PtNiCu₃ (R3m), +1% (0001) biaxial strain; DFT-PBEsol; cell length a: 2.635 angstrom; unit cell dimension c: 30.62 angstrom; calculated density: 12.02 g/cm3; nearest-neighbor distance averaged over all atoms: 2.507 angstrom; minimum first-shell distance around Pt: 2.620 angstrom; maximum first-shell Pt–neighbour separation r_max: 2.652 angstrom
Sb4Si3O12 (I-43d); DFT-PBE; formation enthalpy: -2.0 eV atom⁻¹
B1 AlN, [111] axis strained uniaxially by +1%; DFT-PBEsol; calculated band gap: 4.3 eV; vs experiment: unstrained AlN (2H, P63mc): band gap = 6.2 eV (direct)
NaLiGa₂Te₄ (P4̄2c); MS2 (remark: doubtful: it includes the strain energy of another functional's geometry); formation enthalpy: -0.6 eV atom⁻¹
Li₂TlPb (Fm3̄m), in the Li₂CdPb lattice; DFT-PBEsol; longitudinal wave speed c_L in a polycrystal: 3.067 km s⁻¹; polycrystalline shear wave velocity: 1.599 km s⁻¹; θ_D from elastic constants: 199.2 K
Mg₂SiO₄ (P3̄m1), +2% strain along [0001], no Poisson relaxation; MACE-MPA-0 (machine-learned potential); softest optical mode frequency at q = 0 (negative if unstable): 133.5 1/cm
TaWS2Se2 (P3m1); PBE+D3(BJ); cell length a: 3.287 angstrom; unit cell dimension c: 24.77 angstrom; calculated density: 8.410 g/cm3; nearest-neighbor distance averaged over all atoms: 2.491 angstrom; minimum first-shell distance around S: 2.426 angstrom; maximum first-shell S–neighbour separation r_max: 2.448 angstrom
TiCoCu₂ (Pmmm); DFT-PBE; net spin moment: 0.1 μB per atom
m-ZrO₂, +3% (001) biaxial strain; DFT (LDA) (remark: doubtful); effective mass of electrons: 1.52 m₀
Ge₅Si₃ (P3m1); GW (G0W0@PBEsol); calculated band gap: 0.6 eV
In2AlAs3 (Pm); DFT-r2SCAN; cell volume per atom: 26 A^3/atom
MgCO3 (R-3c), on the lattice of MgSiO3; MACE-MPA-0 (machine-learned potential); Voigt–Reuss–Hill shear modulus: 88.16 GPa; aggregate Young's modulus Y (VRH): 228.0 GPa; Poisson's ratio (Voigt–Reuss–Hill average): 0.293; longitudinal wave speed c_L in a polycrystal: 9.652 km s⁻¹; polycrystalline shear wave velocity: 5.219 km s⁻¹; θ_D from elastic constants: 844.7 K; vs experiment: unstrained MgCO3 (R-3c): Debye temperature = 746.8 K (single crystal, 298 K, from elastic constants, Hill average from single-crystal elastic constants, ultrasonic pulse); unstrained MgCO3 (calcite type, R-3c): longitudinal speed of sound = 8.241 km/s (298 K, Hill average of single-crystal stiffnesses, ultrasonic pulse), transverse speed of sound = 4.751 km/s (298 K, Hill average of single-crystal stiffnesses, ultrasonic pulse); unstrained MgCO3 (magnesite, R-3c): shear modulus = 68 GPa, Young's modulus = 169.7 GPa, Poisson's ratio = 0.247
ScTiO₃ (Pm3̄m), under 4 GPa; DFT-PBEsol; cell volume per atom: 11 A^3/atom
La₂CoO₄ (Cmce), input geometry: Cmc2_1, No. 36; TPSS (remark: doubtful: it includes the strain energy of another functional's geometry); total-energy difference E − E_I4/mmm: -0.73 meV atom⁻¹
GeTiO₄ (P312), ε_biax = +1% in the (0001) plane, all other strains zero; HSEsol; calculated direct gap E_g,dir: 5.770 eV
TlCrF3 (Pm-3m); MACE-MPA-0 (machine-learned potential) (remark: doubtful: it relaxed to a cell whose proportions differ from the given one's by over 8%); cell volume per atom: 16 A^3/atom
PdNi₆ (Immm), ε_biax = +1.6% in the (010) plane, all other strains zero; PET-OMat-S (machine-learned potential); energy difference ΔE with respect to the unstrained lattice: 7.308 meV atom⁻¹; ⟨σ_∥⟩ (tension positive): 6.110 GPa
Mg4ZnO5 (Immm); DFT (LDA); cell volume per atom: 9 A^3/atom
IrCo₃ (Cmc2₁), +0.8% (001) biaxial strain; PET-OMat-S (machine-learned potential); cell volume per atom: 12 A^3/atom
θ-Al2O3 (C2/m), -1.6% uniaxial strain along [010]; PET-OMat-S (machine-learned potential); cell volume per atom: 10 A^3/atom; vs experiment: unstrained Al2O3 (C2/m): volume = 9.37 Å³/atom (diffraction)
TiVO4 (Cmmm), on the lattice of CrVO4; DFT-PBE; N(E) within ~0.2 eV of E_F: 0.445 states/eV per atom; spin polarization near the Fermi level: 99.11 %; highest spin moment of any atom: 0.874 μ_B
In₂GaAlSb₄ (R3m); DFT (LDA); softest optical mode frequency at q = 0 (negative if unstable): 29.91 1/cm
Fe₂Pt₃ (R3̄m), spin polarization neglected; PW91 (remark: doubtful: it includes the strain energy of another functional's geometry); energy relative to the ferromagnetically initialized state: 176.0 meV per Fe atom
In₅Al₃N₈ (C2/m), +1% (010) biaxial strain; DFT-r2SCAN; cell volume per atom: 11 A^3/atom
TlGaSSe (P3m1), +1.5% biaxial strain in the (0001) plane; PET-OMAD-S+D3(BJ) (machine-learned potential); cell volume per atom: 25 A^3/atom
wurtz-stannite MgCu₂SiSe₄, -4.5% strain along [100], no Poisson relaxation; DFT-PBEsol; effective mass of electrons: 0.13 m₀
B2 AuMg (Pm3̄m); MS2; N(E) within ~0.2 eV of E_F: 0.267 states/eV per atom; ⟨v_F⟩: 13.09 10⁵ m/s
WMoO₆ (P2₁/m), [001] axis strained uniaxially by -1.5%; DFT-PBE; cell volume per atom: 14 A^3/atom
BiSb3Te6, sheet, +3% biaxial strain in its plane; HSE06@PBE (remark: doubtful: the k-points may have missed a band edge, or a crossing of bands); IP: 5.4 eV
CuAuSn₈ (C222); SevenNet-0 (machine-learned potential); softest optical mode frequency at q = 0 (negative if unstable): 20.04 1/cm
MgZn₃O₄ (Pm), [100]–[001] shear strain: +1.5%; DFT-PBE; nearest-neighbor distance averaged over all atoms: 1.993 angstrom; minimum first-shell distance around O: 1.979 angstrom; maximum first-shell O–neighbour separation r_max: 2.018 angstrom
Cu₂ScAlO₄ (P2/m); DFT-PBEsol (remark: without LO-TO splitting); highest Γ-point phonon frequency: 719 1/cm